DFT results

Formula & Space group & System & Functional & Result & observed \\
\hline
CeZnPO & R-3m & at 600 K & r²SCAN & κ$_{ph}$ ∥ a 4.1 W/(m K); lattice thermal conductivity along [010] 4.1 W/(m K); lattice thermal conductivity along [001] 2.7 W/(m K) & - \\
monoclinic BiMgO$_5$P & P2$_1$/c & for T = 300 K & r²SCAN & κ$_{ph}$ ∥ a 2.8 W/(m K); lattice thermal conductivity along [010] 2.5 W/(m K); lattice thermal conductivity along [001] 2.8 W/(m K) & - \\
trigonal GST & - & for T = 300 K & r2SCAN+rVV10 & κ$_{lat}$ 1.5 W/(m K); lattice thermal conductivity without isotope scattering 1.5 W/(m K); phonon thermal conductivity for a grain size of 100 nm 1.3 W/(m K); thermal diffusivity due to phonons 1.1 mm²/s; C$_V$ 1.34 MJ/(m³ K); anharmonic phonon linewidth as a percentage of phonon frequency (weighted by heat capacity) 2.3 & Ge2Sb2Te5 (P-3m1): thermal conductivity = 0.45 W/(m K) (film, 300 K, less the electrons' part, total conductivity less the Wiedemann-Franz electronic part) \\
double perovskite La$_2$NiO$_6$Ti & - & for T = 300 K & r2SCAN+U & κ$_{ph}$ ∥ a 4.5 W/(m K); lattice thermal conductivity along [010] 3.8 W/(m K); lattice thermal conductivity along [001] 4.4 W/(m K) & - \\